Computed values

Q: What does r2SCAN meta-GGA give for a statistically disordered mixed crystal of (YxLu1−x)2O3 (x = 0.25) (space group Ia-3)?
A: The formation energy is -3.86 eV/atom.

Q: What does r2SCAN meta-GGA give for a statistically disordered mixed crystal of MgxZn1−xSiP2 (x = 0.625) (space group I-42d)?
A: The formation energy is -0.47 eV/atom.

Task: estimate the r²SCAN+U result for γ-trititanium pentaoxide (space group C2/c).
Answer: formation energy -3.21 eV/atom
Measurements on Ti3O5 (C2/m) find a formation enthalpy of -3.186 eV/atom (298 K, Kubaschewski thermochemical tables).

Q: What does r²SCAN+rVV10 give for InAlSe3 (space group C2/m)?
A: The formation energy is -0.76 eV/atom.